TiPtSi (Pnma), -4.5% biaxial strain in the (001) plane by PET-MAD-S 1.6 (machine-learned potential) => atomic volume 14.1 Å³/atom
Pb2PtMoF12 (C2/m) by PBE => atomic volume 15.6 Å³/atom
TiVO4 (Cmmm) by WC => atomic volume 10.1 Å³/atom
LuBa2Cu3O6 (P4/mmm) by r2SCAN => atomic volume 14.6 Å³/atom [experiment: volume = 14.55 Å³/atom (diffraction)]
AlN (P63/mmc) by LDA => atomic volume 14.8 Å³/atom [experiment: AlN (P63mc): volume = 10.43 Å³/atom (diffraction)]
Si-II by PBE => atomic volume 15.3 Å³/atom [experiment: Si (Fd-3m): volume = 20.02 Å³/atom (diffraction)]
MgCoO2 (R-3m) by PBEsol => atomic volume 9.2 Å³/atom
Ta2CN (P4/nmm) by PBE => atomic volume 11.0 Å³/atom